When fcc silver (at p = 4 GPa) is calculated with PET-OMat-S (machine-learned potential), the V/N is 17.1 Å³ per atom. In experiments on Ag (Fm-3m) at ambient pressure, the volume is 16.87 Å³/atom (diffraction).
We ran PET-MAD-S 1.6+D3(BJ) (machine-learned potential) on NaK2AsCl6 in Fm-3m, cubic and found that its V/N is 26.8 Å³ per atom.
We ran PBEsol on tetragonal perovskite barium titanate ((001) plane strained biaxially by +2%, remaining dimensions unchanged) and found that its elastic strain energy is 11.73 meV per atom and its average in-plane stress (tensile positive) is 7.403 GPa.
When HgLa in Pm-3m, cubic (same cell size and shape as LaZn) is calculated with r²SCAN, the avg. NN distance rNN is 3.249 Å and the Hg-site bond length averaged over the 8 nearest neighbours is 3.249 Å.
When rock-salt PbSe in Fm-3m is calculated with PBEsol, the harmonic average of the effective mass of holes over crystal directions is 0.123 m_e. Experimentally, it has a hole mass of 0.34 m_e (halite).
We ran PBEsol on Mg3CdO4 in Pm-3m (-2% biaxial strain in the (001) plane) and found that its mass density is 4.992 g/cc, its avg. NN distance rNN is 2.154 Å, its minimum first-shell coordination distance d_min of Cd is 2.154 Å, its longest Cd–neighbour distance in the first coordination sphere is 2.235 Å and its out-of-plane strain ε⊥ for the (001) orientation is 1.685 %.
We ran SevenNet-0 (machine-learned potential) on MgCaAsI in Pmm2, orthorhombic and found that its E_f is -0.94 eV per atom.
We ran PBE on Ag5V4 in I4/mmm, tetragonal and found that its E_f is 0.20 eV per atom.
We ran PBEsol on Rh2Al in I4/mmm, tetragonal and found that its lowest optical phonon frequency at Γ (imaginary shown as negative) is 121.0 cm-1.
When InBNAs in R3m is calculated with PET-OMat-S (machine-learned potential), the lowest optical phonon frequency at Γ (imaginary shown as negative) is 96.75 cm-1.
We ran MACE-MPA-0 (machine-learned potential) on Zn2AgOH3 in P4/mmm, tetragonal and found that its compression modulus is 76 GPa.
When Ge2AsF in Pmn21, orthorhombic is calculated with LDA (remark: doubtful: the gap is so narrow that the bands may be inverted), the harmonic average of the effective mass of holes over crystal directions is 0.488 m_e.
When RuNiSi4 in R-3m (at 3 GPa) is calculated with PBEsol, the V/N is 13.7 Å³ per atom.
We ran GW (G0W0@PBE) on BiScO2Te in I4mm, tetragonal ((110) biaxial strain, ε = -2%) and found that its calculated band gap is 1.56 eV.
We ran PBEsol on MnCd2SeTe2 in Imm2, orthorhombic (remark: doubtful: the gap is so narrow that the bands may be inverted) and found that its average electron effective mass is 0.04 m_e.
We ran LDA on InAuAgPd3 in P3m1, trigonal and found that its E_f is -0.31 eV per atom.
When GeSiO4 in Cmmm is calculated with PET-OMAD-S+D3(BJ) (machine-learned potential), the V/N is 8.5 Å³ per atom.
We ran LDA on Cd4SeTe3 in Pmm2 (remark: doubtful: it includes the strain energy of another functional's geometry) and found that its total energy with respect to the Pm structure is -6.09 meV per atom.
When InGaAlN3 in Imm2 (+3.6% biaxial strain in the (001) plane) is calculated with PBE, the average electron effective mass is 0.12 m_e.
When dyscrasite (Ag3Sb) in Pmm2, orthorhombic (under +3% shear between [001] and [010]) is calculated with r²SCAN, the density of electronic states g(E) within roughly 0.2 eV on either side of the Fermi level is 0.276 states/eV per atom, the Fermi velocity averaged over the Fermi surface is 9.585 10⁵ m/s, the elastic strain energy is 1.630 meV per atom and the tangential stress is 0.854 GPa.
We ran PET-OMat-S (machine-learned potential) on Hf4CN2 in I-4m2, tetragonal (-1.5% axial strain in the [110] direction) and found that its V/N is 13.5 Å³ per atom.
When In2NSb in R-3m, rhombohedral is calculated with PBE, the E_f is 0.33 eV per atom.
When CuLi2Br3 in P-3m1, trigonal is calculated with PBEsol, the calculated band gap is 2.04 eV.
We ran WC on B20 nickel monosilicide in P213, cubic and found that its density of electronic states g(E) within roughly 0.2 eV on either side of the Fermi level is 0.342 states/eV per atom.
When TlInSe2 in I4/mcm is calculated with HSE06, the calculated band gap is 0.83 eV. Experimentally, TlInSe2 (I4/mcm) has a band gap of 1.1 eV.
We ran rVV10 on Ni4Pt in R-3m, rhombohedral ((0001) plane strained biaxially by +2%, remaining dimensions unchanged) and found that its density of electronic states g(E) within roughly 0.2 eV on either side of the Fermi level is 1.667 states/eV per atom, its spin polarisation near the Fermi level is -77.19 % and its maximum local spin moment is 0.762 μ_B.
We ran PBEsol on LiSb in P4/mmm, tetragonal and found that its compression modulus is 44 GPa.
We ran PET-OMat-S (machine-learned potential) on AlTiBi2O6 in R3, rhombohedral and found that its V/N is 12.2 Å³ per atom.
We ran r2SCAN+D3(BJ) on PtTiSe4 in P2/m, monoclinic (at p = 2 GPa) and found that its calculated band gap is 0.00 eV.
When RuPd2Co3Si3 in Amm2 is calculated with PET-OMat-S (machine-learned potential), the compression modulus is 201 GPa.
When LaHO2 in P21/m (-4.5% biaxial strain in the (001) plane, other dimensions held) is calculated with r²SCAN, the average electron effective mass is 0.79 m_e.
When cubic lead titanate in Pm-3m, cubic (at p = 12 GPa) is calculated with PW91, the V/N is 11.8 Å³ per atom. In the lab, PbTiO3 (P4mm) at ambient pressure shows a volume of 12.62 Å³/atom (298 K, diffraction).